Simulation summary

crystal; space group; system; theory; remark; result; experiment
Pb2SnO4; Pbam; -; r²SCAN+rVV10; -; magnetic moment 0.00 μB/atom; -
monoclinic GaAuTeS; Cc; -; strained cells' levels (r²SCAN, without spin-orbit coupling); -; electrons' deformation potential 1.1 eV; -
tetragonal InMg₂CuSe₄ (102) surface; I4̄2m; -; DFT-r2SCAN; -; surface energy 0.50 J/m2; -
cubic Fe₄MnZnO₈; F4̄3m; -; r²SCAN+U; without scattering by spins; "lattice thermal conductivity along a at 300 K by the Boltzmann equation in r2SCAN+U 17.92 W/(m K); lattice thermal conductivity along b at 300 K by the Boltzmann equation in r2SCAN+U 17.92 W/(m K); lattice thermal conductivity along c at 300 K by the Boltzmann equation in r2SCAN+U 17.92 W/(m K); lattice thermal conductivity in its best direction at 300 K by the Boltzmann equation in r2SCAN+U 17.92 W/(m K); mean lattice thermal conductivity with one isotope of each element at 300 K by the Boltzmann equation in r2SCAN+U 18.04 W/(m K)"; -
π-GdBO₃; C2/c; -; DFT-r2SCAN; the magnetic order is undecided; magnetic moment 0.00 μB/atom; saturation moment per atom = 1.32 μB (powder, 2 K, magnetisation saturated in 9 T)
hexagonal Bi₃Au₃Ba; P6₃/m; -; r²SCAN+rVV10; -; "shear modulus 16 GPa; Young's modulus 43 GPa"; -
tetragonal IrRuPr₂Si₂; P4̄m2; -; DFT-r2SCAN; -; formation energy -0.94 eV/atom; -
NaSb2Te4; R-3m; -; Meep, on r²SCAN+rVV10; -; "wire-grid extinction ratio at 193 nm 4.5 dB; wire-grid transmittance at 193 nm 17 %"; -
orthorhombic Lu₂TeS₂; Immm; -; r²SCAN+rVV10; -; "lattice thermal conductivity along a at 300 K by the Boltzmann equation in r2SCAN 5.40 W/(m K); lattice thermal conductivity along b at 300 K by the Boltzmann equation in r2SCAN 5.33 W/(m K); lattice thermal conductivity along c at 300 K by the Boltzmann equation in r2SCAN 3.37 W/(m K); free path beyond which half of the heat is carried at 300 K by the Boltzmann equation in r2SCAN 23.1 nm; mean lattice thermal conductivity with one isotope of each element at 300 K by the Boltzmann equation in r2SCAN 4.74 W/(m K); share of the heat-carrying phonons' scattering that is by four-phonon collisions at 300 K by the Boltzmann equation in r2SCAN 23.7 %"; -
Bi2In2Se5; P-3m1; -; DFT-r2SCAN; -; electronic permittivity by r2SCAN 11.26; -
Cd2HfO4; C2/m; (110) surface; DFT-r2SCAN; perhaps lowered by a distortion; surface energy 0.71 J/m2; -
monoclinic Mg₂Cs₂Te₃; C2/m; -; DFT-HSE06; -; computed least direct gap 2.59 eV; -